| formula | space group | system | measured | functional | atomic volume [Å³/atom] |
|---|---|---|---|---|---|
| Li$_{3}$TlTe$_{3}$ | Pm$\bar{3}$m, cubic | ε$_{biax}$ = +1% in the (111) plane | - | PBE | 31.4 |
| HgZn4S5 | I-4m2 | - | - | MACE-MPA-0 (machine-learned potential) | 21.5 |
| WCrO$_{6}$ | Cmmm, orthorhombic | - | - | PBEsol | 13.8 |
| CuSiP$_{2}$ | I$\bar{4}$2d, tetragonal | ε$_{biax}$ = -1.2% in the (001) plane | - | PBE | 18.1 |
| AlN | P$\bar{6}$m2, hexagonal | - | AlN (P63mc): volume = 10.43 Å³/atom (diffraction) | PBE | 9.0 |
| KAuO$_{2}$ | Cmcm, orthorhombic | -1% uniaxial strain parallel to [001] | unstrained KAuO2 (Pmmm): volume = 15.75 Å³/atom (diffraction) | MACE-MPA-0 (machine-learned potential) | 20.9 |
| Cu$_{4}$PtNi$_{2}$Al | R$\bar{3}$m, rhombohedral | under an applied pressure of 12 GPa | - | PBEsol | 11.2 |
| GeSi3O8 | C2 | -0.8% biaxial strain in the (100) plane | - | PBEsol | 14.5 |
| cubic V$_{3}$Si | - | ε$_{biax}$ = -2% in the (001) plane | unstrained V3Si (Pm-3n): volume = 13.03 Å³/atom (diffraction) | MACE-MPA-0 (machine-learned potential) | 12.4 |
| Ga$_{2}$AlNAs$_{2}$ | Pm, monoclinic | - | - | PBE | 18.8 |
| LaScSi$_{2}$O$_{7}$ | C2, monoclinic | - | - | SCAN | 12.7 |
| Bi$_{3}$SbSe$_{3}$Te$_{3}$ | R3m, rhombohedral | - | - | GFN1-xTB (tight binding) | 27.8 |
| Zn$_{3}$S$_{2}$Se | Cc, monoclinic | - | - | LDA | 19.4 |
| ordered Sn$_{0.75}$Ge$_{0.25}$O$_{2}$ | P2, monoclinic | - | - | PBE | 11.9 |
| WSi2 | P6/mmm | - | WSi2 (I4/mmm): volume = 13.48 Å³/atom (diffraction) | optB88-vdW | 14.4 |
| CuPt-ordered In2PAs | R3m | at 1 GPa | - | GFN1-xTB (tight binding) | 26.8 |